At the r²SCAN+rVV10 level, AlSrSiN$_{3}$ in P2$_{1}$, #4 shows a volume of 12 Å³/atom.
According to r²SCAN+rVV10, ordered GeTe$_{0.5}$Se$_{0.5}$ in R3m, #160 has a volume of 25 Å³/atom.
According to r²SCAN+U, Ir$_{8}$Cu$_{8}$Sr$_{15}$SbO$_{48}$ in P1, #1 has a volume of 12 Å³/atom.
According to r2SCAN meta-GGA, VTi$_{7}$N$_{8}$ in Fm-3m, #225 has a volume of 9 Å³/atom.
According to r2SCAN meta-GGA, Co$_{2}$MgY$_{2}$ in Immm, #71 has a volume of 20 Å³/atom.
Experiment gives WO2 (P21/c) a volume of 11.09 Å³/atom (diffraction). At the r2SCAN meta-GGA level, monoclinic WO2 in P21/c shows a volume of 11 Å³/atom.
At the r2SCAN meta-GGA level, In$_{2}$Ho$_{5}$Te$_{2}$ in Cmce, #64 shows a volume of 28 Å³/atom.
At the r2SCAN meta-GGA level, PbMgO3 in R3c shows a volume of 12 Å³/atom.
At the r²SCAN+D4 level, Bi$_{2}$Se in P-3m1, #164 shows a volume of 32 Å³/atom.
At the r²SCAN+rVV10 level, Be$_{2}$BaN$_{2}$ in I4/mcm, #140 shows a volume of 13 Å³/atom.
At the r²SCAN+U+rVV10 level, Mn$_{2}$ZnO$_{6}$ in P-31m, #162 shows a volume of 10 Å³/atom.
At the r2SCAN meta-GGA level, PtGeAs in P2/m, #10 shows a volume of 19 Å³/atom.